Computed values

We ran r²SCAN on Ta2Rh6B in Fm-3m, #225 and found that its density is 13.32 g/cm³, its energy above competing phases is 1 meV/atom, its cohesive energy is 6.71 eV/atom and its states at Fermi level is 0.53 per eV per atom.

We ran r²SCAN+U on brownmillerite-type Ca2Co2O5 in Pnma, #62 (remark: the magnetic order is undecided) and found that its size of the spin polarisation at Fermi level is 100 %.

We ran HSE06 on Rb3P in P63/mmc, #194 and found that its calculated least direct gap is 0.62 eV.

Experimentally, K2SiO3 (P21/c) has a volume of 16.80 Å³/atom (diffraction). When K2SiO3 in Cmcm, #63 is calculated with r²SCAN, the volume is 16.5 Å³/atom.

We ran r²SCAN+U on SrSmFeO4 in Aem2, #39 and found that its density is 6.43 g/cm³ and its energy above competing phases is 22 meV/atom.

When Th3PaO8 in Pm-3m, #221 is calculated with r²SCAN, the volume is 14.5 Å³/atom.

When Lu2CoRuO6 in P21/m is calculated with r²SCAN+U, the formation energy is -2.58 eV/atom.

We ran r²SCAN+rVV10 on CsNaZrO3 in Cmcm and found that its net magnetic moment is 0.00 μB/atom.

When NaScPt2Cd4 in P4/mmm, #123 is calculated with r²SCAN, the formation energy is -0.40 eV/atom.

When SiO(SO4) in C2/c, #15 is calculated with PBE, the volume is 10.5 Å³/atom.

We ran PET-MAD, harmonic (on a structure that the potential relaxed and DFT didn't) on LuBi2O4Cl in P4/mmm, #123 and found that its lowest optical phonon at Γ (negative if imaginary) by a learned potential is 55 cm⁻¹, its highest phonon at Γ without the LO shift by a learned potential is 555 cm⁻¹, its lowest phonon among the waves that double the cell (negative if imaginary) by a learned potential is 20 cm⁻¹, its most imaginary phonon (negative, or 0 if there is none) by a learned potential is 0 cm⁻¹, its top of the phonon spectrum by a learned potential is 586 cm⁻¹ and its mean phonon frequency by a learned potential is 253 cm⁻¹.

When ScHf2TiN5 in Cm is calculated with r²SCAN, the formation energy is -1.89 eV/atom.

We ran HSE06 on KLiCu2Te2 in P-3m1 and found that its calculated band gap is 1.88 eV.

We ran r²SCAN on K2Au2Sn in Fdd2, #43 and found that its net magnetic moment is 0.00 μB/atom.

When LiBC3 in Fmmm, #69 is calculated with r²SCAN, the volume is 8.6 Å³/atom.

We ran r²SCAN on Rb2K2Au9 in R-3m, #166 and found that its volume is 25.8 Å³/atom.

When CoMnFe2O6 in R3, #146 is calculated with HSE06, the formation energy is -1.67 eV/atom.

We ran r²SCAN on Ra3FeO5 in I422, #97 and found that its volume is 18.8 Å³/atom.

We ran r²SCAN+rVV10 on ordered Hg0.5Cd0.5Te in Pmc21, #26 and found that its density is 6.80 g/cm³, its energy above competing phases is 10 meV/atom and its cohesive energy is 2.10 eV/atom.

We ran r²SCAN on CeCl2F in C2/c, #15 and found that its formation energy is -3.26 eV/atom.

When Rb2Mn4AuAs3 in P4/mmm, #123 is calculated with r²SCAN+rVV10, the formation energy is -0.49 eV/atom.

We ran r²SCAN+rVV10 on LiScCrF6 in P2/c and found that its volume is 11.3 Å³/atom.

When Na7Fe3O10 in C2 is calculated with r²SCAN+U (remark: the magnetic order is undecided), the net magnetic moment is 0.00 μB/atom.

We ran r²SCAN+U on Ni3Fe9O16 in P2, #3 and found that its net magnetic moment is 0.00 μB/atom.